DFT results

Crystal, Symmetry, Case, Method, Result, lab value
Hg3(BH4)2Te2, C2, -, r²SCAN+rVV10, heat of formation 0.0 eV per atom, -
Mn3Zn3C, Pbcm, -, PBEsol, net magnetization 0.0 μ_B/atom, -
trirutile Bi2MgO6, -, -, HSE06, computed direct band gap 1.09 eV, "optical gap 1.8 eV (at an unstated temperature, on a degenerate n-type polycrystal)"
YBi2OsO7, Amm2, -, r2SCAN, heat of formation -1.8 eV per atom, -
HfZr3W2Re6, Cm, -, r2SCAN, heat of formation -0.4 eV per atom, -
CaSc2Ni, P4/nmm, -, r2SCAN, volume per atom 26 Å³ per atom, -
KMnO2, I-42d, -, r2SCAN, volume per atom 14 Å³ per atom, -
Mo5N4, Pmmn, -, r2SCAN, net magnetization 0.0 μ_B/atom, -
CrMn3Ga2, P4mm, -, PBEsol, mass density 8.57 g/cm³; DOS at the Fermi level 0.80 per eV per atom, -
C5H4, I-42m, -, r²SCAN+rVV10, heat of formation -0.1 eV per atom, -
NiFe2O4, Pma2, -, r²SCAN+U, elastic shear modulus 74 GPa; elastic modulus 196 GPa, "NiFe2O4 (Fd-3m): shear modulus 73.4 GPa (polycrystal, 298 K), Young's modulus 180 GPa"
Sr3VSb3, C2/m, -, HSE06, mass density 4.54 g/cm³, -
monoclinic ZrO2, P21/c, -, AFQMC on cohesion (with the RPA's size correction), auxiliary-field QMC cohesive energy E_coh 7.67 eV per atom; correlation fraction of the cohesive energy (E_coh^corr/E_coh) 31 %, "cohesive energy 7.562 eV per atom (monoclinic, 0 K)"
NbCrAs2, P-3m1, -, r2SCAN, computed electronic band gap 0.0 eV, -
BeSnAsP, Cc, (010) face, r2SCAN, surface energy σ 0.9 J m⁻², -
NiCoScF7, P21212, -, r²SCAN+U, mass density 4.03 g/cm³; energy above the convex hull of competing phases 19 meV/atom, -
B2O2S, P6_3/m, -, r²SCAN+rVV10, net magnetization 0.0 μ_B/atom, -
BaCuB2O5, C2, -, r²SCAN+U, bulk modulus B0 62 GPa, -
ScAg3Sb2, P-3m1, -, r²SCAN+rVV10, heat of formation -0.3 eV per atom, -
MoS2, P6_3/mmc, -, evGW0 from r²SCAN, minimum vertical QP gap in eigenvalue-only self-consistent GW with fixed W (evGW0) 2.20 eV, -
LaPtNbO6, P2_1/c, -, r2SCAN, mass density 7.48 g/cm³; energy above the convex hull of competing phases 46 meV/atom; cohesive energy (E_coh) 6.12 eV per atom, -
CoRuO2(BO3), C222_1, -, r²SCAN+U, mass density 5.52 g/cm³; energy above the convex hull of competing phases 117 meV/atom, -
NiPdF4, I4_1/a, -, r²SCAN+U, heat of formation -1.9 eV per atom, -
Tl2NpO6, Pbcn, -, r2SCAN, heat of formation -1.7 eV per atom, -